| Formula | Space group | Case | observed | Method | Remark | Result |
|---|---|---|---|---|---|---|
| gold | Im-3m, cubic | - | - | r2SCAN+rVV10 | - | mean carrier speed at the Fermi energy 14.70 10⁵ m/s; c11 153.4 GPa; c12 163.2 GPa; c44 60.44 GPa |
| D022 MoAl3 | - | - | - | optB88-vdW | - | wavenumber of the lowest-lying optical phonon at the Brillouin zone centre (negative if imaginary) 181.2 1/cm |
| SrPbTi2O6 | P4/mmm | -3% biaxial strain in the (001) plane, other dimensions held | - | DFT (PBEsol) | doubtful | average electron effective mass 0.58 mₑ |
| BaNi2PbSi | I4mm, tetragonal | - | - | DFT (LDA) | - | mean atomic volume 20 Å³/atom |
| In2GaSbAs2 | P3m1, trigonal | +1.6% [0001] uniaxial strain | - | DFT (PBEsol) | - | a 4.291 angstrom; lattice parameter c 10.80 angstrom; volumetric mass density 5.503 g/cm3; mean NN distance 2.625 angstrom; shortest bond length from As to its first coordination sphere 2.581 angstrom; maximum distance from As to its first-shell neighbors 2.667 angstrom |
| arsenic(III) selenide | C2/m, monoclinic | in the As2Te3 lattice | unstrained As2Se3 (amorphous): optical gap 1.76 eV (300 K, liquid quenched) | hybrid DFT (HSE06) | - | theoretical band gap 0.6 eV |
| CrMnB8 | C2/m, monoclinic | +1.2% [100] uniaxial strain | - | MACE-MPA-0 (machine-learned potential) | - | strain energy Es 1.662 meV/atom; σ (uniaxial, tension positive) 5.930 GPa |
| tin(IV) oxide | Fddd, orthorhombic | - | SnO2 (phase not stated): band gap 3.5 eV (approximate value, undoped n-type) | HSE06@PBE | - | theoretical band gap 3.7 eV |
| InGa2AlSe6 | R3 | - | - | PBEsol+D3(BJ) | doubtful | near-Fermi-level density of states (DOS, window half-width ≈ 0.2 eV) 0.013 states/eV per atom |
| Mo3Mn3IrPd | Pm, monoclinic | - | - | DFT (PBE) | - | near-Fermi-level density of states (DOS, window half-width ≈ 0.2 eV) 1.162 states/eV per atom |
| CoCu2Ni | P3m1, trigonal | - | - | DFT (PBEsol) | - | net magnetization 0.5 μB per atom |
| GeSi2N4 | Pm, monoclinic | (100) plane strained biaxially by -2.4% | - | DFT (LDA) | doubtful | average electron effective mass 0.44 mₑ |
| ordered In0.2Ga0.8As | R3m, rhombohedral | - | - | PET-OMat-S (machine-learned potential) | - | c44 29.61 GPa |
| LaFeCrO4 | R3m, rhombohedral | in the LuFeCrO4 lattice | - | MS2 | - | net magnetization 0.7 μB per atom |
| PbCaFeBiO6 | F-43m | - | - | DFT (PBEsol) | - | volumetric mass density 7.648 g/cm3; mean NN distance 2.096 angstrom; a 8.083 angstrom; average Pb-site bond length (12 nearest neighbors) 2.862 angstrom |
| 2H-copper scandium oxide | - | - | CuScO2 (phase not stated): optical gap 3.3 eV | GW (G0W0@PBE) | - | theoretical band gap 3.4 eV |
| InTe | P63/mmc | - | InTe (P63/mmc): band gap 2.1 eV (film, 1 layer, scanning tunnelling spectroscopy) | GW (G0W0@PBE) | doubtful: the step to a band edge, which was taken from another method's bands, may not hold here | theoretical lowest direct bandgap 0.850 eV |
| BaSi6N8 | Imm2, orthorhombic | shear strain of +5.4% between the [001] and [010] directions | - | DFT (PBEsol) | - | directionally averaged hole effective mass (harmonic mean) 1.775 mₑ; strain energy Es 8.166 meV/atom; shear stress τ 4.051 GPa |
| ordered GeS0.5Se0.5 | Pmn2_1, orthorhombic | (010) plane strained biaxially by -0.5% | unstrained GeS0.5Se0.5 (alloy, Pnma): smallest direct gap 1.38 eV (polarised absorption and photoreflectance) | PBE0@PBE | - | theoretical lowest direct bandgap 2.284 eV |
| BiNbS2Se2 | - | sheet, +4.5% in-plane biaxial strain | - | DFT (PBEsol) | - | strain energy Es 32.65 meV/atom; average in-plane stress (tensile positive) 2.550 N/m |
| TiNbInC | P6_3mc, hexagonal | - | - | DFT (r2SCAN) | - | enthalpy of formation -0.7 eV per atom |
| Pt2GeSi | P21/m | +1.12% shear strain between [010] and [001] | - | DFT (PBE) | - | theoretical band gap 0.0 eV |
| Ir3PdGeSi3 | Pm, monoclinic | - | - | revPBE | - | enthalpy of formation -0.6 eV per atom |
| YAl3N4 | Cmmm | - | - | PBE0@PBE | - | theoretical band gap 3.7 eV |